ScSn2TaO6 (Fm-3m) was studied in TPSS, where its electron effective mass equals 0.24 electron masses. Within PBEsol, KAuCl4 (C2/c) (cell parameters taken from RbAuCl4) (remark: doubtful) is found to have an electron effective mass of 4.18 electron masses. MnPtCu2 (P4/mmm) was studied in HISS, where its magnetic moment equals 1.19 μB per atom. Within PBEsol, ScTa5 (C2/m) is found to have an elastic Debye temperature of 250.6 K. double perovskite Ba2NiMoO6 was studied in PBEsol, where its volume equals 12.8 Å³ per atom. Measurements on it find a volume of 13.03 Å³/atom (diffraction). Within AM05, Ti6N6TeS2 (P-31m) is found to have a formation energy of -1.47 eV per atom. NiPtPdCu (F-43m) was studied in r2SCAN, where its volume equals 13.2 Å³ per atom. La4PdAuSn8 (Cm) was studied in HSE06, where its density of states within about 0.4 eV of the Fermi level equals 0.316 states/eV per atom.